Computed values

Task: estimate the DFT (r2SCAN) result for InNi7O12 (Im-3, no. 204).
Answer: computed band gap Eg 0.0 eV

Task: estimate the DFT (PBEsol) result for Ba3SrGe2O8 (Amm2, no. 38) (shear strain of +3% between the [100] and [010] directions).
Answer: computed band gap Eg 2.5 eV

Q: What does hybrid DFT (HSE06) give for AuCu4Ag2In2 (C2/m, no. 12)?
A: The computed band gap Eg is 0.0 eV.

Q: What does HSE06+D3 give for CI3F3Si (C2/m, no. 12) (at 4.5 GPa)?
A: The computed band gap Eg is 3.5 eV.

Q: What does r²SCAN+rVV10 give for Ir2Rh3Pt2 (C2/m, no. 12)?
A: The computed band gap Eg is 0.0 eV.

Task: estimate the hybrid DFT (HSE06) result for Ba2PbS3 (P-3m1, no. 164) (P3m1 site ordering, fraction of unlike pairs = 33%).
Answer: computed band gap Eg 2.8 eV

Task: estimate the DFT (r2SCAN) result for AgAlO2 (Pna21) (+0.5% uniaxial strain along [010]).
Answer: computed band gap Eg 1.2 eV
Experiment gives unstrained AgAlO2 (Pna21) a band gap of 2.95 eV (powder).

Q: What does mTASK give for Al3BAs4 (Cm, no. 8)?
A: The computed band gap Eg is 1.7 eV.

Task: estimate the hybrid DFT (HSE06) result for Tl2Te (P-3m1) (+1.5% biaxial strain in the (0001) plane).
Answer: computed band gap Eg 0.5 eV

Task: estimate the hybrid DFT (HSE06) result for Hf6MoCu (Pmmm, no. 47).
Answer: computed band gap Eg 0.0 eV

Q: What does DFT (PBEsol) give for 2H-LiTaS2 (P63/mmc)?
A: The computed band gap Eg is 0.7 eV.

Q: What does DFT (PBEsol) give for Cu2HgSiO4 (Pmn2_1, no. 31) (-0.75% uniaxial strain parallel to [010])?
A: The computed band gap Eg is 0.0 eV.

Q: What does GW (G0W0 from r²SCAN) give for SrAu2GeS4 (I222, no. 23)?
A: The computed band gap Eg is 1.7 eV.

Q: What does hybrid DFT (HSE06) give for MoMnAs (P4/nmm, no. 129)?
A: The computed band gap Eg is 0.0 eV.

Task: estimate the GW (G0W0 from PBEsol) result for CaZnOTe (P6_3mc, no. 186).
Answer: computed band gap Eg 2.6 eV

Task: estimate the AK13 result for MgCd3Zn2Se6 (Cm) (-1.5% biaxial strain in the (001) plane, other dimensions held).
Answer: computed band gap Eg 2.5 eV

Task: estimate the DFT-LDA result for Pd5Cu4 (I4/mmm, no. 139).
Answer: computed band gap Eg 0.0 eV

Task: estimate the SCAN result for ZrAgGe (I4/mmm, no. 139).
Answer: computed band gap Eg 0.0 eV

Q: What does HSE06+D3(BJ) give for HfTiS2Se2 (P-3m1, no. 164) (+0.5% biaxial strain parallel to (0001)) (remark: doubtful)?
A: The computed band gap Eg is 0.3 eV.

Q: What does DFT (PBEsol) give for Pb3CdSnTe5 (R-3m) (R3m order with 14% unlike pairs)?
A: The computed band gap Eg is 0.2 eV.

Q: What does DSH give for Rb2MgMnF6 (P4/mmm, no. 123) (under biaxial strain of +1.5% in the (001) plane, other dimensions fixed) (remark: not the ground state)?
A: The computed band gap Eg is 9.3 eV.

Q: What does PBE0+SOC give for CaAuF5 (P-1, no. 2)?
A: The computed band gap Eg is 5.5 eV.

Task: estimate the hybrid DFT (HSE06) result for Sn2GeZnSe4 (Pm, no. 6).
Answer: computed band gap Eg 0.6 eV

Q: What does BEEF-vdW give for Mg4GaPb (Fd-3m, no. 227)?
A: The computed band gap Eg is 0.0 eV.

Task: estimate the hybrid DFT (HSE06) result for Hf2Ni3CuAl2 (P3m1) (at 6 GPa).
Answer: computed band gap Eg 0.0 eV

Task: estimate the vdW-DF2 result for Ti2Mo2SSe7 (P3m1).
Answer: computed band gap Eg 0.0 eV

Q: What does DFT (PBEsol) give for MgScPt4Si2 (Amm2, no. 38)?
A: The computed band gap Eg is 0.0 eV.

Task: estimate the DFT (r2SCAN) result for ferrous telluride (Cmcm, no. 63) (using the VTe cell parameters).
Answer: computed band gap Eg 0.0 eV

Task: estimate the evGW@r²SCAN result for Pb2HgSnS4 (R-3m, no. 166).
Answer: computed band gap Eg 0.6 eV

Task: estimate the hybrid DFT (HSE06) result for Pb2CdSnTe4 (Imm2) (remark: doubtful: the gap is so narrow that the bands may be crossed or inverted).
Answer: computed band gap Eg 0.1 eV

Task: estimate the PBE0 result for HfSiO4 (Cmmm) (on the lattice of TiSiO4).
Answer: computed band gap Eg 4.1 eV
In the lab, unstrained HfSiO4 (amorphous) shows a band gap of 6.0 eV.

Task: estimate the hybrid DFT (HSE06) result for Ti2V4MoWSi4 (Cm, no. 8).
Answer: computed band gap Eg 0.0 eV